[PET-OMAD-S (machine-learned potential)] GaP, -0.8% biaxial strain parallel to (001): mean lattice thermal conductivity at 300 K = 102.1 W/(m K), lattice thermal conductivity across the c axis at 300 K = 100.5 W/(m K), lattice thermal conductivity along the c axis at 300 K = 105.4 W/(m K), mean lattice thermal conductivity at 300 K with a single isotope of each element = 114.2 W/(m K) [lab value: unstrained GaP (F-43m): thermal conductivity = 77 W/(m K) (300 K, handbook value); unstrained GaP (cubic, F-43m): thermal conductivity = 0.77 W/(cm K) (300 K)]
[HSE06@PBE] zinc blende BP: calculated band gap = 2.0 eV [lab value: band gap = 2.0 eV (300 K)]
[PBE+D3(BJ)] Sb2GaP2As (I-4m2): formation energy = 0.2 eV per atom
[PBE] HfNbC2 (P4/mmm): lowest optical phonon at the zone centre (negative if imaginary) = 184.8 cm⁻¹
[HSE06@PBE] NaZnAs (P4/nmm), -2.25% biaxial strain in the (001) plane: calculated smallest direct gap = 1.214 eV
[PBEsol] 4H-Ag (P63/mmc), -4.5% biaxial strain parallel to (0001): resistivity at 300 K = 2 μΩ cm [lab value: unstrained Ag (Fm-3m): resistivity = 1.59 μΩ cm (bulk)]
[non-SCC DFTB (tight binding)] BN (F-43m), +2.4% uniaxial strain along [001]: volume = 6 Å³ per atom [lab value: unstrained BN (F-43m): volume = 5.91 Å³/atom (diffraction)]
[rev-vdW-DF2] AgAl (P63/mmc): volume = 17 Å³ per atom [lab value: AgAl (R-3m): volume = 17.18 Å³/atom (diffraction)]